r²SCAN run on BiFe2LaO6 (R3), AFM, alternating (0001) planes finished: lattice constant a = 5.578 Å, lattice constant c = 13.63 Å, density = 7.535 g/cm³, mean distance to the nearest neighbour = 2.046 Å
GGA-PBEsol run on Al4NSb3 (P-43m), fixed Ga4Sb3N cell finished: calculated band gap = 0.0 eV
GGA-PBEsol run on ordered Ta0.5Nb0.5W (Pmmm) (remark: without LO-TO splitting) finished: highest zone-center phonon = 256 cm⁻¹
PET-MAD-S 1.6+D3(BJ) (machine-learned potential) run on AgF4Sc (R-3m) finished: elastic constant C44 = 28.78 GPa, Poisson's ratio (Hill average) = 0.356, longitudinal speed of sound in a polycrystal = 5.064 km/s, transverse speed of sound in a polycrystal = 2.397 km/s, elastic Debye temperature = 343.1 K
Stillinger-Weber (force field) run on Cd2SeS (P-4m2), -0.75% biaxial strain in the (001) plane finished: energy relative to the unstrained cell = 0.980 meV/atom, mean in-plane stress, positive in tension = -0.807 GPa
HSE run on CoC2N2S2, sheet, +3% biaxial strain in its plane finished: magnetic moment = 0.1 μB per atom
r2SCAN+SOC run on N4NbTa2Ti (R3m) finished: calculated band gap = 0.0 eV
GGA-PBEsol run on NaLaHf2O6 (Fm-3m) (remark: doubtful) finished: hole mass (harmonic mean over directions) = 1.363 m_e
GGA-PBE run on NbV2O6 (P-3m1) finished: formation energy = -2.2 eV per atom
GGA-PBE run on Ga3N4Sb (P-43m) finished: density of states within about 0.2 eV of the Fermi level = 0.254 states/eV per atom
r²SCAN run on ordered NiGe0.125Si0.875 (Pm), under uniaxial strain of +3.6% in the [001] direction (remark: doubtful) finished: energy relative to the unstrained cell = 7.852 meV/atom
SevenNet-l3i5 (machine-learned potential) run on Na2NiO2 (Immm) finished: energy relative to the P-3m1 structure = -113.5 meV/atom
GGA-PBEsol run on SnCSi2O8 (Imm2), at 5 GPa finished: calculated smallest direct gap = 2.784 eV
GGA-PBEsol run on antiperovskite FLi3O (remark: without LO-TO splitting) finished: highest zone-center phonon = 759 cm⁻¹
GGA-PBEsol run on CoCu2 (P-3m1) finished: Drude plasma energy (along c) = 6.395 eV, resistivity times mean free path, ρλ (mean over directions) = 6.680 10⁻¹⁶ Ω m², resistivity times mean free path, ρλ (in the basal plane) = 6.144 10⁻¹⁶ Ω m², resistivity times mean free path, ρλ (along c) = 8.093 10⁻¹⁶ Ω m²
RPBE run on BaCuFeAs2 (F222) finished: magnetic moment = 0.0 μB per atom
PBE+D3(BJ) run on PbAl2GeO6 (P-3m1) finished: volume = 12 Å³ per atom
PET-MAD-S 1.6 (machine-learned potential) run on ordered Hf0.5Zr0.5N (Pmma) finished: volume = 12 Å³ per atom
GGA-PBE run on LiGaO2 (lithium gallate) (Pna21) finished: lattice constant a = 5.459 Å, lattice constant b = 6.433 Å, lattice constant c = 5.081 Å, density = 4.045 g/cm³, mean distance to the nearest neighbour = 1.899 Å, shortest distance from Ga to another atom = 1.869 Å; vs measured: a = 5.402, b = 6.372, c = 5.007 Å (orthorhombic wurtzite-like, 300 K, Pna21 setting, on the paper's own axes), density 4.175 g/cm³ (orthorhombic)
GGA-PBEsol run on NbN (Fm-3m) finished: bulk modulus = 336 GPa; vs measured: bulk modulus 348 GPa
MACE-MPA-0 (machine-learned potential) run on InMn2O6Sc (P-3m1) finished: lowest optical phonon at the zone centre (negative if imaginary) = 91.22 cm⁻¹
vdW-DF-cx run on B8CoMn (P2/m), ε_biax = +3% in the (001) plane finished: density of states within about 0.2 eV of the Fermi level = 0.435 states/eV per atom, spin polarisation near the Fermi level = -3.20 %, largest spin moment on one atom = 0.538 μB
PET-OMat-S (machine-learned potential) run on AuCuI2 (P3m1) finished: formation energy = -0.1 eV per atom
HSE06@PBE run on ordered In0.5Ga0.5Se (R3m) finished: calculated smallest direct gap = 0.778 eV